1. Cd5ZnS5Te (P3m1): Stillinger-Weber (force field) volume per atom 25.2 Å^3/atom
2. Hg2Mg5S4Se3 (R3m), +1.5% biaxial strain in the (11-20) plane: HSE06 hybrid DFT calculated Eg (direct) 1.123 eV, strain energy 2.821 meV per atom, average of the two in-plane principal stresses (tension taken as positive) 1.236 GPa
3. Fe5Co2Ni (Cmm2), +2% uniaxial strain along [100]: SOGGA magnetic moment 2.01 μB per atom
4. Hf4PbSe8Te2 (P3m1): SCAN calculated energy band gap 0.00 eV
5. HfPdCu (I4mm), -1% biaxial strain in the (110) plane: MVS DOS near EF (about ±0.2 eV) 0.359 states/eV per atom, mean Fermi speed 5.247 10⁵ m/s
6. PtPd3Ge4 (Pm), strained +3.38% in shear between [100] and [010]: r2SCAN meta-GGA calculated energy band gap 0.00 eV
7. Ta2PdS6 (C2/m), -1.5% biaxial strain in the (001) plane: rev-vdW-DF2 calculated energy band gap 0.00 eV [observed: Ta2PdS6 (C2/m): band gap = 0.82 eV (nanostructure, 3 layers)]
8. AgSi2Bi2As (Cc): DFT (PBEsol) formation energy per atom 0.28 eV per atom